DFT results

When NiCaNaH6 in F-43m is calculated with r2SCAN, the volume is 9.3 Å³/atom.
We ran r2SCAN on ZnKSb in P-6m2 and found that its shear modulus of elasticity is 19 GPa and its E-modulus is 47 GPa.
We ran the RPA on formation and cohesion (on r2SCAN's orbitals) on rock salt hafnium carbide and found that its formation energy E_f at the RPA level is -1.04 eV atom⁻¹ and its RPA cohesive energy is 7.77 eV atom⁻¹. Measurements on it find a formation enthalpy of -208 kJ/mol (298 K) and a cohesive energy of 380 kcal/mol.
We ran r2SCAN on the (100) surface of AlAsO4 in I-4 and found that its surface formation energy is 1.01 J/m2.
We ran r2SCAN on cubic copper(I) telluride and found that its ρ is 7.39 g cm⁻³, its ΔE vs. competing phases is 166 meV atom⁻¹ and its cohesive energy per atom is 3.26 eV atom⁻¹. In experiments on Cu2Te (hexagonal, P6/mmm), the density is 7.27 g/cm³. In experiments on Cu2Te (phase not stated), the cohesive energy is 3.18 eV per atom (heats of formation).
We ran AFQMC on cohesion (against r2SCAN) on InSiS3 in P-31m and found that its change in cohesive energy on going from DFT to auxiliary-field QMC is 0.11 eV atom⁻¹.
When PbTlSe2 in Pmmn is calculated with rev-vdW-DF2, the volume is 28.6 Å³/atom.
When AlFeSi2 in Cmce is calculated with r2SCAN, the formation enthalpy is -0.10 eV atom⁻¹.
When HgAg2SiSeS3 in P1 (spin-unpolarized) is calculated with r2SCAN, the formation enthalpy is -0.40 eV atom⁻¹.
We ran r2SCAN+U on alpha-MnB2O4 and found that its magnetic moment per atom is 0.00 μB per atom.
When In2GeS in I-42d is calculated with r2SCAN+rVV10, the magnetic moment per atom is 0.00 μB per atom.
When AsTe in Fm-3m is calculated with r2SCAN, the bulk modulus K is 68 GPa.